Computed values

With SevenNet-l3i5+D3(BJ) (machine-learned potential), we obtain for GeSiO4 [P-6m2] an average volume per atom of 19 A^3/atom.
Calculations on BiBr$_{3}$ [P6$_{3}$22] (-4.5% biaxial strain in the (0001) plane) with r²SCAN+D3(BJ) yield an average volume per atom of 32 A^3/atom. Measurements on unstrained BiBr3 (C2/m) find a volume of 36.37 Å³/atom (diffraction).
Calculations on NiRu [P4/mmm] with r²SCAN yield an average volume per atom of 12 A^3/atom.
With PBE+D3(BJ), we obtain for As$_{2}$In$_{7}$P$_{5}$ [R3m] (+1% biaxial strain in the (0001) plane) an average volume per atom of 27 A^3/atom.
Calculations on fcc Rh with DFT-LDA yield an average volume per atom of 13 A^3/atom. As measured, Rh (Fm-3m) has a volume of 13.75 Å³/atom (diffraction).
With MACE-MPA-0 (machine-learned potential), we obtain for B$_{2}$CrFe [Pmc2$_{1}$] an average volume per atom of 8 A^3/atom.
Calculations on O$_{6}$ScY$_{3}$ [R3] with DFT-LDA yield an average volume per atom of 13 A^3/atom.
With GGA-PBEsol, we obtain for AlAs$_{3}$In$_{3}$Sb [Pmm2] an average volume per atom of 28 A^3/atom.
With r²SCAN, we obtain for K2ZrWO6 [P4/mmm] an average volume per atom of 13 A^3/atom.
Calculations on MgO$_{2}$Zn [R3m] (-3% biaxial strain in the (0001) plane) with PET-MAD-S 1.6+D3(BJ) (machine-learned potential) yield an average volume per atom of 11 A^3/atom.
Calculations on Hf$_{2}$SSe$_{2}$Te [P3m1] (-2.4% biaxial strain in the (0001) plane) with PBE+D3(BJ) yield an average volume per atom of 24 A^3/atom.
Calculations on Ag$_{2}$O [Fm$\bar{3}$m] with MACE-MPA-0 (machine-learned potential) yield an average volume per atom of 16 A^3/atom. When Ag2O (Pn-3m) is measured, the volume is 17.98 Å³/atom (diffraction).
With DFT-LDA, we obtain for CdO$_{4}$SnZn [Imma] an average volume per atom of 12 A^3/atom.
With PET-OMat-S (machine-learned potential), we obtain for GaMnPt [P6$_{3}$/mmc] (+0.5% uniaxial strain along [1-100]) an average volume per atom of 15 A^3/atom. Experimentally, unstrained GaMnPt (P63/mmc) has a volume of 15.08 Å³/atom (diffraction).
Calculations on OsPt2Ni [P4/mmm] with r²SCAN yield an average volume per atom of 14 A^3/atom.
With rev-vdW-DF2, we obtain for C$_{3}$GeSi$_{4}$ [R3m] an average volume per atom of 13 A^3/atom.